When Al$_{2}$O$_{3}$ (Pbcn, No. 60) is calculated with PBEsol (remark: without LO-TO splitting), the highest Γ-point phonon frequency is 786 cm⁻¹. Measurements on Al2O3 (corundum, R-3c) find a highest zone-centre phonon of 751 cm⁻¹ (ceramic, Raman backscattering).
We ran r2SCAN+rVV10 on ordered MoS$_{0.5}$Se$_{0.5}$Te (R3m, No. 160) (+1.2% biaxial strain parallel to (0001)) (remark: without LO-TO splitting) and found that its highest Γ-point phonon frequency is 405 cm⁻¹.
When SC16 GaAs (Pa-3) (+3% uniaxial strain along [001]) is calculated with BEEF-vdW (remark: without LO-TO splitting), the highest Γ-point phonon frequency is 233 cm⁻¹. Measurements on unstrained GaAs (F-43m) find a highest zone-centre phonon of 268.2 cm⁻¹ (far-infrared ellipsometry).
When Zr2TiPt3GeSi2 (Imm2) (+0.75% shear strain between [010] and [001]) is calculated with r2SCAN (remark: without LO-TO splitting), the highest Γ-point phonon frequency is 338 cm⁻¹.
When Sn$_{2}$PdTeS$_{4}$Se (P1, No. 1) is calculated with rVV10 (remark: without LO-TO splitting), the highest Γ-point phonon frequency is 284 cm⁻¹.
We ran PET-MAD-S 1.6 (machine-learned potential) on ordered W$_{0.5}$Mo$_{0.5}$Si$_{1.75}$Ge$_{0.25}$ (I4mm, No. 107) (pressure: 4.5 GPa) (remark: without LO-TO splitting) and found that its highest Γ-point phonon frequency is 443 cm⁻¹.
We ran PET-MAD-S 1.6 (machine-learned potential) on Si4GeSn3 (P2) (+2.4% uniaxial strain along [001]) (remark: without LO-TO splitting) and found that its highest Γ-point phonon frequency is 417 cm⁻¹.
When CsCu$_{2}$BiCl$_{6}$ (R-3, No. 148) (pressure: 1 GPa) is calculated with r2SCAN (remark: without LO-TO splitting), the highest Γ-point phonon frequency is 279 cm⁻¹.
When β-NaFeO2-type MgSiN$_{2}$ is calculated with PBEsol (remark: without LO-TO splitting), the highest Γ-point phonon frequency is 946 cm⁻¹. When it is measured, the highest zone-centre phonon is 1026 cm⁻¹ (wurtzite-derived orthorhombic, powder, Raman).
We ran SG4 on ordered Cd$_{0.5}$Zn$_{0.5}$Se (Pmc2$_{1}$, No. 26) (remark: without LO-TO splitting) and found that its highest Γ-point phonon frequency is 219 cm⁻¹.
We ran r2SCAN on HfPt (Pmma, No. 51) (remark: without LO-TO splitting) and found that its highest Γ-point phonon frequency is 145 cm⁻¹.
When TaS (R-3m, No. 166) is calculated with r2SCAN (remark: without LO-TO splitting), the highest Γ-point phonon frequency is 177 cm⁻¹.